| Formula | Space group | Case | experiment | Method | Remark | Result |
|---|---|---|---|---|---|---|
| Sr₂TiTaO₆ | I4/m | niobium at the tantalum position (Nb(Ta)), 1 out of 4 | - | PBE | - | density of states N(E) averaged over approximately E_F ± 0.4 eV 0.210 states/eV per atom |
| ordered ThSi₀.₅Ge₀.₅ | Pmc2₁ | neutral vacant thorium site (Va(Th)) (next to 4 Ge and 3 Si), 32-atom supercell | - | PBEsol | - | density of states N(E) averaged over approximately E_F ± 0.4 eV 0.737 states/eV per atom |
| TiTaAl6 | Cmmm | neutral Ti vacancy, 32-atom cell | - | rSCAN | - | density of states N(E) averaged over approximately E_F ± 0.4 eV 0.272 states/eV per atom |
| ZrTi4N5 | R-3m | neutral N vacancy (site 2 of 3), 40-atom cell | - | r²SCAN | - | density of states N(E) averaged over approximately E_F ± 0.4 eV 0.404 states/eV per atom |
| Sn₂Si₄C₅Ge | Cm | - | - | PBEsol | - | density of states N(E) averaged over approximately E_F ± 0.4 eV 0.125 states/eV per atom |
| Pt₂Ga₃ | P3̄m1 | tin at the gallium position (Sn(Ga)) (11-fold site), 16.7% Sn substitution | - | PBE | - | density of states N(E) averaged over approximately E_F ± 0.4 eV 0.198 states/eV per atom |
| HfTe₂ | P3̄m1 | neutral antisite tellurium on the hafnium sublattice (Te(Hf)), 27-atom supercell | - | r²SCAN | - | density of states N(E) averaged over approximately E_F ± 0.4 eV 0.202 states/eV per atom |
| RbO3 | I4/mcm | - | - | PBE+D3(BJ) | doubtful | density of states N(E) averaged over approximately E_F ± 0.4 eV 0.678 states/eV per atom |
| WReO₆ | Pmma | fluorine at the oxygen position (F(O)) (site 5 of 5), 1 out of 24 | - | r²SCAN | doubtful | density of states N(E) averaged over approximately E_F ± 0.4 eV 0.148 states/eV per atom |
| NiSi₂ | Fm3̄m | antimony at the silicon position (Sb(Si)), 1 out of 16 | - | PBE | - | density of states N(E) averaged over approximately E_F ± 0.4 eV 0.319 states/eV per atom |
| TiNiCu | I4mm | - | - | LDA | - | density of states N(E) averaged over approximately E_F ± 0.4 eV 0.503 states/eV per atom |
| Li3Ag | Fm-3m | neutral Li vacancy (next to 8 Li), 32-atom cell | - | optB88-vdW | - | density of states N(E) averaged over approximately E_F ± 0.4 eV 0.349 states/eV per atom |
| Ti₂MnBe | Fm3̄m | - | - | PBEsol | - | density of states N(E) averaged over approximately E_F ± 0.4 eV 0.651 states/eV per atom |
| TiCuAl₄ | Cmmm | lithium at the copper position (Li(Cu)), 1 out of 4 | - | PBEsol | - | density of states N(E) averaged over approximately E_F ± 0.4 eV 0.497 states/eV per atom |
| ordered Hf₀.₂₅Zr₀.₇₅N | Imm2 | - | - | rev-vdW-DF2 | - | density of states N(E) averaged over approximately E_F ± 0.4 eV 0.267 states/eV per atom |
| Zr₂TaC₂N | I4/mmm | - | - | AM05 | - | density of states N(E) averaged over approximately E_F ± 0.4 eV 0.289 states/eV per atom |
| Si₂CGe | R3m | neutral antisite carbon on the silicon sublattice (C(Si)) (3-fold site), 28-atom supercell | - | GFN1-xTB (tight binding) | - | density of states N(E) averaged over approximately E_F ± 0.4 eV 0.195 states/eV per atom |
| LiMg₆MnO₈ | P4/mmm | hydrogen at the oxygen position (H(O)) (next to 6 Mg), 1 out of 16 | - | PBEsol | - | density of states N(E) averaged over approximately E_F ± 0.4 eV 0.081 states/eV per atom; DOS spin polarization near E_F 63.06 %; net magnetic moment of the simulation cell (spin only) 8.909 Bohr magnetons; maximum local spin moment 3.565 Bohr magnetons |
| MnFePtNi | P4mm | neutral vacant nickel site (Va(Ni)), 32-atom supercell | - | PBEsol | - | density of states N(E) averaged over approximately E_F ± 0.4 eV 0.918 states/eV per atom; DOS spin polarization near E_F -27.61 %; net magnetic moment of the simulation cell (spin only) 58.37 Bohr magnetons; maximum local spin moment 3.431 Bohr magnetons |
| TiPdCdZn | Pmm2 | Al substituting for Zn, 25% Al | - | PBE | - | density of states N(E) averaged over approximately E_F ± 0.4 eV 0.726 states/eV per atom |
| Fe₃Ag | Pm3̄m | neutral vacant silver site (Va(Ag)), 32-atom supercell | - | PBEsol | - | density of states N(E) averaged over approximately E_F ± 0.4 eV 1.049 states/eV per atom; DOS spin polarization near E_F -52.42 %; net magnetic moment of the simulation cell (spin only) 62.74 Bohr magnetons; maximum local spin moment 2.633 Bohr magnetons |
| Hf₃ZrCN₃ | I4mm | - | - | vdW-DF2 | - | density of states N(E) averaged over approximately E_F ± 0.4 eV 0.255 states/eV per atom |
| TaWS₄ | P3̄m1 | - | - | PBE+D3(BJ) | - | density of states N(E) averaged over approximately E_F ± 0.4 eV 0.319 states/eV per atom |
| Ag | Fm3̄m | - | plasma energy 9.01 eV (Drude fit by eye to infrared optical constants) | PW91 | - | density of states N(E) averaged over approximately E_F ± 0.4 eV 0.276 states/eV per atom; unscreened plasma energy averaged over polarisation directions 9.259 eV; product of resistivity and electron mean free path, averaged over directions 8.313 10⁻¹⁶ Ω m² |
| NbWSSe₃ | P3m1 | - | - | revTPSS | doubtful | density of states N(E) averaged over approximately E_F ± 0.4 eV 0.401 states/eV per atom |
| TaMoS₂Se₂ | P6̄m2 | neutral vacant sulfur site (Va(S)), 24-atom supercell | - | PBE+D3(BJ) | - | density of states N(E) averaged over approximately E_F ± 0.4 eV 0.525 states/eV per atom |
| ZrPt₂Se₃Te₃ | Cm | indium at the platinum position (In(Pt)) (6-fold site), 25% In substitution | - | rev-vdW-DF2 | - | density of states N(E) averaged over approximately E_F ± 0.4 eV 0.365 states/eV per atom |
| Ca₂Cu₆P₅ | Fmmm | - | - | PBEsol | doubtful: it relaxed to a cell whose proportions differ from the given one's by over 8% | density of states N(E) averaged over approximately E_F ± 0.4 eV 0.208 states/eV per atom |
| Au2InGa2 | P63/mmc | - | - | PBEsol | - | density of states N(E) averaged over approximately E_F ± 0.4 eV 0.337 states/eV per atom |
| ScNbB2 | Pmn21 | C substituting for B (site 1 of 2), 1 in 16 | - | r²SCAN | - | density of states N(E) averaged over approximately E_F ± 0.4 eV 0.491 states/eV per atom |
| theta-TaN | - | zirconium at the tantalum position (Zr(Ta)), 1 out of 18 | - | optB88-vdW | doubtful | density of states N(E) averaged over approximately E_F ± 0.4 eV 0.142 states/eV per atom |
| Mg₄Ir₁₀CoNiB₄ | P4/m | - | - | r²SCAN+rVV10 | - | density of states N(E) averaged over approximately E_F ± 0.4 eV 0.419 states/eV per atom; DOS spin polarization near E_F -18.97 %; maximum local spin moment 2.241 Bohr magnetons |